{"formula": "Si7C", "sg": "P-43m", "case": "+3% uniaxial strain along [001]", "xc": "PBE", "density [g/cm³]": 2.428, "mean distance to the nearest neighbour [Å]": 2.153, "shortest distance from Si to its first shell of neighbours [Å]": 2.035, "longest distance from Si to its first shell of neighbours [Å]": 2.353, "mean transverse strain [%]": -0.776}
{"formula": "Sn4SSe7", "sg": "C2", "xc": "LDA", "remark": "doubtful: it relaxed to a cell whose proportions differ from the given one's by over 8%", "volume [Å³/atom]": 28}
{"formula": "InAlZnO4", "sg": "R3m", "xc": "LDA", "density [g/cm³]": 5.884, "mean distance to the nearest neighbour [Å]": 1.930, "lattice constant a [Å]": 3.229, "lattice constant c [Å]": 25.42, "mean distance from the Al site to its 5 nearest neighbours [Å]": 1.867}
{"formula": "CdGeS2", "sg": "I4/mcm", "case": "+3.6% biaxial strain in the (001) plane", "xc": "PBE", "remark": "doubtful: it includes the strain energy of another functional's geometry", "energy relative to the unstrained cell [meV/atom]": -11.04}
{"formula": "Al4As3Sb", "sg": "Amm2", "case": "on the lattice of Ga4As3Sb", "xc": "HSEsol", "calculated band gap [eV]": 1.4}
{"formula": "defect chalcopyrite ZnGa2Se4", "case": "+2% biaxial strain in the (001) plane", "xc": "PET-OMat-S (machine-learned potential)", "energy relative to the unstrained cell [meV/atom]": 3.302, "mean in-plane stress, positive in tension [GPa]": 1.030}
{"formula": "MgZnSn2O6", "sg": "R3", "case": "+3% biaxial strain in the (11-20) plane, other dimensions held", "xc": "rigid-ion Morse (force field)", "energy relative to the unstrained cell [meV/atom]": 19.15, "mean in-plane stress, positive in tension [GPa]": 8.157}
{"formula": "ScAlO3", "sg": "R-3c", "case": "at 20 GPa", "xc": "PBEsol", "volume [Å³/atom]": 9, "measured": "ScAlO3 (Pnma) at ambient pressure: volume = 9.30 Å³/atom (283 K, diffraction)"}
{"formula": "ZnCo2S4", "sg": "Fd-3m", "xc": "RPBE", "calculated band gap [eV]": 0.6}
{"formula": "Ga5AlP6", "sg": "Cm", "case": "-2% biaxial strain in the (001) plane", "xc": "GLLB-SC", "hole mass (harmonic mean over directions) [m_e]": 0.277}
{"formula": "WO3", "sg": "P1", "case": "-0.75% biaxial strain in the (001) plane", "xc": "PBE", "remark": "doubtful", "hole mass (harmonic mean over directions) [m_e]": 2.675}
{"formula": "InGaAs2", "sg": "Cm", "case": "Cm order with 61% unlike pairs", "xc": "PBE", "calculated band gap [eV]": 0.0, "measured": "Ga0.5In0.5As (alloy, F-43m): band gap = 0.81 eV"}